Computed values

crystal & symmetry & case & theory & V/N [Å³/atom] & experimental value \\
\hline
TiHfCN & P4/mmm & - & PBE & 11.1 & - \\
AlB2-type LuB2 & - & - & LDA & 10.6 & volume = 11.26 Å³/atom (diffraction) \\
Ca4Te3Se & Pm-3m & - & PBEsol & 29.8 & - \\
ilmenite CdSnO3 & R-3 & - & AM05 & 13.3 & - \\
B2AsSb & P-4m2 & +1.2% biaxial strain in the (001) plane & PBEsol & 15.9 & - \\
Na4BrF3 & Pm-3m & - & PBE & 17.8 & - \\
rock-salt TiN & Fm-3m & - & PW91 & 9.6 & volume = 9.49 Å³/atom (diffraction) \\
Ru2IrNi & P3m1 & - & r²SCAN & 13.1 & - \\